Crystal, Space group, Theory, Result, measured
B2 TiCo, Pm-3m, r²SCAN, rigidity modulus 90 GPa; Young's modulus E 227 GPa, "shear modulus = 54 GPa, Young's modulus = 143 GPa"
CdHfS3, R-3, HSE06, calculated band gap E_g 2.5 eV, -
InAg₃Cl₆, No. 163, r2SCAN+rVV10, net magnetic moment μ 0.0 μ_B/atom, -
ordered Sr₃W₀.₅Mo₀.₅O₆, No. 148, r²SCAN, cell volume per atom 16 A^3/atom, -
KNiI4, P-1, PBE, cell volume per atom 38 A^3/atom, -
ZnAu₂Ni, No. 123, r²SCAN, cell volume per atom 15 A^3/atom, -
CsH3F4, R3c, HSE06, calculated min. direct gap 9.61 eV, -
PtRb₂C₂, No. 164, r²SCAN, mass density 4.93 g/cm3; energy relative to competing phases -66 meV/atom; cohesive energy (E_coh) 4.64 eV atom⁻¹, -